formula, symmetry, theory, result, lab value
IrO6Sr2Ta, No. 225, r2SCAN meta-GGA, Pugh's ratio B/G 2.32; vl 6.08 km s⁻¹; transverse wave speed cT 3.18 km s⁻¹; vm 3.56 km s⁻¹; Debye temp. 454 K; minimum lattice thermal conductivity κ_min 1.3 W/(m·K), -
Li3Se8Y3Zr, No. 166, r2SCAN meta-GGA, m* of holes parallel to the (001) plane 2.0 m0; effective mass of holes in the c direction 0.40 m0, -
C15 EuIr2, -, HSE06 hybrid DFT, computed band gap Eg 0.00 eV, "band gap 0 eV (a metal, no gap)"
Ag2AuZn5, I4/mmm, r2SCAN meta-GGA, minimum gold–zinc bond distance d_min 2.70 Å; minimum Zn–Zn interatomic distance 2.70 Å; minimum silver–zinc bond distance d_min 2.75 Å, -
rhombohedral antimony telluride, -, r2SCAN+rVV10, rigidity modulus 20.2 GPa; Young's modulus 49.8 GPa; Poisson's ratio σ 0.23; crystal density 6.33 g/cc; bulk modulus under hydrostatic loading 28.5 GPa; Ranganathan–Ostoja-Starzewski anisotropy index 1.7, "shear modulus 18 GPa (polycrystal, 300 K, resonant ultrasound), Young's modulus 45 GPa (polycrystal, 300 K, resonant ultrasound), density 6.505 g/cm³ (trigonal), bulk modulus 36.1 GPa (alpha, rhombohedral, powder, equation of state from earlier experiments)"
AlHf2Mn8Nb, No. 156, r2SCAN meta-GGA, Hf 5d electron count per atom (filled states) 3.2; Hf 5d-band center vs. EF (occupied states) -2.17 eV; Nb 4d electron count per atom (filled states) 4.4; Nb 4d-band center vs. EF (occupied states) -1.95 eV; Mn 3d electron count per atom (filled states) 5.7; Mn 3d-band center vs. EF (occupied states) -2.76 eV, -
Co4FeIr, No. 123, r2SCAN+SOC, MAE/V 11.5 MJ/m³; E_MAE 1.0 meV per magnetic atom; μ₀H_K 15 T; magnetic hardness parameter √(K/(μ₀M_s²)) 1.97; theoretical maximum energy product 737 kJ/m³; spin magnetisation 1.93 T, -
Cs2Zn3SiAs4, C222, r2SCAN+rVV10, formation energy from the elements -0.48 eV atom⁻¹, -